Q: What does r2SCAN meta-GGA give for the copper zinc nitride Cu$_6$Zn$_2$N (space group P4/mmm, no. 123)?
A: The density of states within about 0.2 eV of the Fermi level is 0.255 states/eV per atom.

Task: estimate the DFT (PBEsol) result for intermetallic Ir$_3$Pb$_2$Al (space group P4/mmm, no. 123).
Answer: density of states within about 0.2 eV of the Fermi level 0.450 states/eV per atom

Q: What does r2SCAN meta-GGA give for VPd2Al (space group Fm-3m) (on the lattice of VNi2Al)?
A: The density of states within about 0.2 eV of the Fermi level is 0.716 states/eV per atom, the mean Fermi velocity is 3.591 10⁵ m/s, the spin polarisation near the Fermi level is 39.80 % and the largest spin moment on one atom is 1.728 μB.

Task: estimate the DFT (PBEsol) result for intermetallic SrMg$_2$Sn$_2$ (space group I4/mmm, no. 139).
Answer: density of states within about 0.2 eV of the Fermi level 0.390 states/eV per atom, shear modulus (Hill average) 15.67 GPa, Young's modulus (Hill average) 41.75 GPa, elastic constant C11 69.94 GPa, elastic constant C12 20.38 GPa and elastic constant C13 30.03 GPa

Task: estimate the r2SCAN meta-GGA result for the titanium gallium nitride Ti$_2$GaN (space group R-3m, no. 166).
Answer: density of states within about 0.2 eV of the Fermi level 0.418 states/eV per atom, mean Fermi velocity 3.376 10⁵ m/s, Drude plasma energy (mean over directions) 3.789 eV, Drude plasma energy (in the basal plane) 3.801 eV, Drude plasma energy (along c) 3.765 eV and resistivity times mean free path, ρλ (mean over directions) 15.34 10⁻¹⁶ Ω m²

Task: estimate the HISS result for intermetallic NiRu (space group Pm-3m, no. 221) (on the lattice of NiMn).
Answer: density of states within about 0.2 eV of the Fermi level 0.563 states/eV per atom, spin polarisation near the Fermi level -77.97 % and largest spin moment on one atom 2.319 μB

Task: estimate the DFT-LDA result for RbMoTeO$_6$ (space group P312, no. 149) (-1% uniaxial strain along [0001]).
Answer: density of states within about 0.2 eV of the Fermi level 0.213 states/eV per atom

Q: What does DFT-LDA give for Zr3AlC (space group Pm-3m)?
A: The density of states within about 0.2 eV of the Fermi level is 0.443 states/eV per atom, the shear modulus (Hill average) is 87.38 GPa, the Young's modulus (Hill average) is 219.7 GPa, the elastic constant C11 is 310.9 GPa, the elastic constant C12 is 70.84 GPa and the elastic constant C44 is 70.51 GPa.

Q: What does DFT (PBEsol) give for D022 TaAl3 (space group I4/mmm)?
A: The density of states within about 0.2 eV of the Fermi level is 0.170 states/eV per atom, the mean Fermi velocity is 3.365 10⁵ m/s, the Drude plasma energy (mean over directions) is 1.979 eV, the Drude plasma energy (in the basal plane) is 1.931 eV, the Drude plasma energy (along c) is 2.073 eV and the resistivity times mean free path, ρλ (mean over directions) is 50.07 10⁻¹⁶ Ω m².

Q: What does DFT (PBEsol) give for MgPt2Al (space group I4/mmm) (on the lattice of MgPt2In)?
A: The density of states within about 0.2 eV of the Fermi level is 0.234 states/eV per atom and the mean Fermi velocity is 10.51 10⁵ m/s.

Q: What does HISS+SOC give for ZnAu2Al (space group P63/mmc)?
A: The density of states within about 0.2 eV of the Fermi level is 0.170 states/eV per atom.

Task: estimate the DFT-LDA result for Ge$_7$C (space group Amm2, no. 38) (-0.8% biaxial strain in the (001) plane).
Answer: density of states within about 0.2 eV of the Fermi level 0.090 states/eV per atom, energy relative to the unstrained cell 1.214 meV/atom and mean in-plane stress, positive in tension -1.281 GPa

Task: estimate the rSCAN result for the zirconium titanium vanadium germanide ZrTi$_2$VGe$_2$ (space group P4mm, no. 99).
Answer: density of states within about 0.2 eV of the Fermi level 0.878 states/eV per atom

Task: estimate the r2SCAN meta-GGA result for intermetallic TiRh$_5$ (space group Cmmm, no. 65) (-1% uniaxial strain along [001]).
Answer: density of states within about 0.2 eV of the Fermi level 1.022 states/eV per atom, energy relative to the unstrained cell 1.150 meV/atom and uniaxial stress, positive in tension -2.627 GPa

Task: estimate the r2SCAN meta-GGA result for platinum dialuminide (space group Pnnm, no. 58) (on the lattice of PtSi2).
Answer: density of states within about 0.2 eV of the Fermi level 0.363 states/eV per atom

Task: estimate the DFT (PBEsol) result for intermetallic AlCu (space group Cmcm, no. 63) (on the lattice of SnCu).
Answer: density of states within about 0.2 eV of the Fermi level 0.439 states/eV per atom, mean Fermi velocity 9.779 10⁵ m/s, Drude plasma energy (mean over directions) 8.874 eV and resistivity times mean free path, ρλ (mean over directions) 7.025 10⁻¹⁶ Ω m²

Q: What does DFT (PBEsol) give for orthorhombic Cu2GeSe3 (space group Imm2) (+0.5% biaxial strain in the (010) plane)?
A: The density of states within about 0.2 eV of the Fermi level is 0.160 states/eV per atom, the energy relative to the unstrained cell is 0.435 meV/atom and the mean in-plane stress, positive in tension is 0.637 GPa.

Q: What does DFT (PBEsol) give for full-Heusler MnRu$_2$Sb?
A: The density of states within about 0.2 eV of the Fermi level is 0.655 states/eV per atom, the mean Fermi velocity is 2.775 10⁵ m/s, the spin polarisation near the Fermi level is 95.40 % and the largest spin moment on one atom is 3.492 μB.
In the lab, MnRu2Sb (Fm-3m) shows an ordered moment of 4.4 μB (for Mn, neutron diffraction).

Task: estimate the r2SCAN+rVV10 result for CaPtP (space group I41md).
Answer: density of states within about 0.2 eV of the Fermi level 0.310 states/eV per atom

Q: What does vdW-DF-cx give for intermetallic VCu$_2$ (space group Immm, no. 71)?
A: The density of states within about 0.2 eV of the Fermi level is 0.675 states/eV per atom and the mean Fermi velocity is 2.610 10⁵ m/s.

Task: estimate the HSE06 hybrid DFT result for intermetallic CaLaPtCu (space group P3m1, no. 156).
Answer: density of states within about 0.2 eV of the Fermi level 0.426 states/eV per atom and mean Fermi velocity 4.566 10⁵ m/s

Task: estimate the HSE06 hybrid DFT result for intermetallic VIrCo (space group P6$_3$/mmc, no. 194).
Answer: density of states within about 0.2 eV of the Fermi level 0.432 states/eV per atom, shear modulus (Hill average) 172.4 GPa, Young's modulus (Hill average) 438.5 GPa, elastic constant C11 566.0 GPa, elastic constant C12 227.1 GPa and elastic constant C13 174.1 GPa

Q: What does DFT (PBEsol) give for B2 TiCo (space group Pm-3m)?
A: The density of states within about 0.2 eV of the Fermi level is 1.056 states/eV per atom, the mean Fermi velocity is 3.200 10⁵ m/s, the spin polarisation near the Fermi level is 19.19 % and the largest spin moment on one atom is 0.826 μB.

Q: What does r2SCAN meta-GGA give for intermetallic MnPt$_2$Ni$_2$ (space group C2/m, no. 12) (remark: not the ground state)?
A: The density of states within about 0.2 eV of the Fermi level is 0.733 states/eV per atom, the spin polarisation near the Fermi level is -53.68 % and the largest spin moment on one atom is 3.950 μB.